When tetragonal PuNTe in P4/nmm, #129 is calculated with MS0, the magnetic moment is 1.15 μB per atom.
When orthorhombic RuCoNiCu2Al5 in Amm2, #38 is calculated with rMS-RPBEl, the magnetic moment is 0.04 μB per atom.
We ran SOGGA11 on brownmillerite Sr2Fe2O5 in Pbcm, #57 and found that its magnetic moment is 0.92 μB per atom.
We ran DFT (PBEsol) on FeCoSi in Pnma (remark: doubtful: the run may have ended in a false, metastable or unconverged electronic or spin state) and found that its magnetic moment is 0.58 μB per atom.
When cubic UAuCu4 in F-43m, #216 is calculated with HSE06 hybrid DFT, the magnetic moment is 0.32 μB per atom.
We ran DFT (PBEsol) on Ag3CuRu2 in Amm2 (+0.75% biaxial strain in the (001) plane) and found that its magnetic moment is 0.00 μB per atom.
When rhombohedral TiRhCoGe in R3m, #160 ((0001) biaxial strain, ε = +0.8%) is calculated with DFT (PBEsol), the magnetic moment is 0.00 μB per atom.
We ran WC on CrFePt6 in P4/mmm and found that its magnetic moment is 0.90 μB per atom.
When tetragonal WFe3Ni4 in I4/mmm, #139 is calculated with r2SCAN meta-GGA, the magnetic moment is 1.16 μB per atom.
We ran PBEsol+SOC on LiNi3C in Pm-3m and found that its magnetic moment is 0.10 μB per atom.
When tetragonal MgMnSi in P4/nmm, #129 (+1.2% uniaxial deformation along [001]) is calculated with DFT-LDA, the magnetic moment is 0.62 μB per atom.
We ran DFT (PBEsol) on tetragonal MnNi5Fe2 in I4/mmm, #139 ((001) biaxial strain, ε = -3%) and found that its magnetic moment is 1.35 μB per atom.
We ran DFT-LDA on tetragonal Co3NiCu2 in P4mm, #99 ((001) biaxial strain, ε = +1%) and found that its magnetic moment is 0.87 μB per atom.
We ran TASK on monoclinic GdYO4 in C2/m, #12 (C2/m atomic arrangement with 64% mixed pairs) and found that its magnetic moment is 1.17 μB per atom.
When RhPtNiGa in F-43m (+0.75% biaxial strain in the (110) plane) is calculated with r2SCAN meta-GGA, the magnetic moment is 0.31 μB per atom.
We ran vdW-DF-C09 on stannite-type CuMn2InSe4 and found that its magnetic moment is 0.00 μB per atom.
When L10 iron palladium in P4/mmm, #123 is calculated with DFT (PBEsol), the magnetic moment is 1.63 μB per atom. In the lab, Fe0.5Pd0.5 (alloy, Fm-3m) shows a saturation moment per atom of 1.586 μB.
We ran HSE06 hybrid DFT on Zr2TiCu3 in P4/mmm and found that its magnetic moment is 0.51 μB per atom.
When tetragonal FeIr2Zn in P4/mmm, #123 is calculated with vdW-DF-cx (remark: not the ground state), the magnetic moment is 0.45 μB per atom.
When trigonal V3S2Te4 in P3m1, #156 (FM) is calculated with r²SCAN+rVV10, the magnetic moment is 0.36 μB per atom.
When monoclinic CoPt2Ni8 in C2/m, #12 is calculated with r2SCAN meta-GGA, the magnetic moment is 0.78 μB per atom.
We ran HSEsol on trigonal NiPtF6 in P312, #149 and found that its magnetic moment is 0.25 μB per atom. Experimentally, NiPtF6 (LiSbF6 type, R-3) has a saturation moment per atom of 0.136 μB (4.2 K, magnetization vs 1/H).
We ran HSE06 hybrid DFT on trigonal MoNbSeTe3 in P3m1, #156 and found that its magnetic moment is 0.16 μB per atom.
We ran r2SCAN meta-GGA on ZrNi7 in P-6m2 (on the lattice of NbNi7) and found that its magnetic moment is 0.26 μB per atom.